DFT results

BST50 (BaSrTi2O6) (P4/mmm, no. 123)
functional: DFT (PBEsol)
lattice constant a: 3.941 Å
lattice constant c: 7.877 Å
density: 5.655 g/cm³
mean distance to the nearest neighbour: 2.121 Å
shortest distance from Ba to its first shell of neighbours: 2.787 Å
longest distance from Ba to its first shell of neighbours: 2.833 Å

GaIn4PAs4 (I4mm, no. 107), -1.5% uniaxial strain parallel to [100]
functional: DFT (PBE)
calculated band gap: 0.00 eV

MnBaSb2 (I4/mmm, no. 139)
functional: DFT-LDA
largest spin moment on one atom: 3.815 μB
lab value: ordered moment = 3.95 μB (for Mn, at 4 K, by neutron diffraction, on a single crystal)

SnSi5C6 (P3m1, no. 156), (10-10)-plane biaxial strain: +0.75%
functional: GFN1-xTB (tight binding)
energy relative to the unstrained cell: 1.773 meV/atom
mean in-plane stress, positive in tension: 3.223 GPa

SnCuAg (I4/mmm, no. 139), -1% uniaxial strain parallel to [110]
functional: PET-MAD-S 1.6 (machine-learned potential)
volume: 18.4 Å³/atom

Pt6CoMn (P4mm, no. 99)
functional: vdW-DF-cx
net moment: 0.00 μB/atom

zinc-blende cadmium sulphide
functional: DFT (PBEsol)
remark: doubtful
mean electronic relative permittivity: 6.434
long-wavelength refractive index (mean over directions): 2.537
lab value: electronic permittivity = 5.27 (zincblende), refractive index = 2.5 (hawleyite, at 589 nm)

AlSc2 (P6_3/mmc, no. 194)
functional: PW91
density of states within about 0.2 eV of the Fermi level: 1.260 states/eV per atom